Simulation summary

Mo2S3Te (space group P-6m2), P3m1 configuration, 15% heteroatomic pairs; MACE-MPA-0+D3(BJ) (machine-learned potential); volume: 19.0 Å³/atom
Nb2TaCrN4 (space group R-3m), lattice parameters set to TiTaNb2N4 values; LDA; density of states within about 0.2 eV of the Fermi level: 0.476 states/eV per atom; spin polarisation near the Fermi level: 8.42 %; largest spin moment on one atom: 2.198 μB
SnSr2S4 (space group Ama2), uniaxial strain ε = -2% along [100]; r2SCAN; lattice constant a: 9.847 Å; lattice constant b: 10.52 Å; lattice constant c: 7.351 Å; density: 3.683 g/cm³; mean distance to the nearest neighbour: 2.545 Å; shortest distance from S to its first shell of neighbours: 2.394 Å [observed: SnSr2S4 (Ama2): a = 9.977, b = 10.311, c = 7.243 Å (powder X-ray diffraction, on the paper's own axes); unstrained SnSr2S4 (orthorhombic): density 3.76 g/cm³ (calculated from X-ray cell)]
Ba2ZrRuO6 (space group Fm-3m), on the lattice of Ba2TiRuO6; SevenNet-l3i5 (machine-learned potential); bulk modulus: 214 GPa
CoCuLi4O4 (space group P2/m), -1% (001) biaxial strain; PBE; volume: 9.4 Å³/atom
zinc-blende GaAs (space group F-43m), -3% uniaxial strain along [111]; PBE (remark: without LO-TO splitting); highest zone-center phonon: 264 cm-1 [observed: unstrained GaAs (F-43m): highest zone-centre phonon 269.1 cm⁻¹ (polycrystal, 295 K, micro-Raman)]
Mn3Ge (space group Pm-3n), under uniaxial strain of +2% in the [001] direction, other dimensions fixed; PBEsol; density of states within about 0.2 eV of the Fermi level: 1.455 states/eV per atom; spin polarisation near the Fermi level: 42.44 %; largest spin moment on one atom: 0.997 μB; energy relative to the unstrained cell: 4.620 meV/atom; uniaxial stress, positive in tension: 6.345 GPa [observed: unstrained Mn3Ge (hexagonal, breathing kagome, P63/mmc): ordered moment 2.2 μB (for Mn, 10 K, polarized neutron diffraction)]
O3-type CrKO2; PBEsol (remark: not the ground state); density: 4.312 g/cm³; mean distance to the nearest neighbour: 2.173 Å; lattice constant a: 3.055 Å; lattice constant c: 17.59 Å; mean distance from the Cr site to its 6 nearest neighbours: 2.024 Å [observed: a = 3.044, c = 17.892 Å (diffraction)]
LuYO3 (space group Pm-3m); r2SCAN; formation energy: -3.09 eV/atom
GdScO3 (space group Pnma); PBE; hole mass (harmonic mean over directions): 1.054 m_e; largest spin moment on one atom: 6.776 μB
GaCu3Ag3Sb (space group R3m); PBE; formation energy: 0.12 eV/atom
Cu2Mg3O5 (space group Immm); PBE; density of states within about 0.2 eV of the Fermi level: 0.531 states/eV per atom; spin polarisation near the Fermi level: -87.27 %; largest spin moment on one atom: 0.614 μB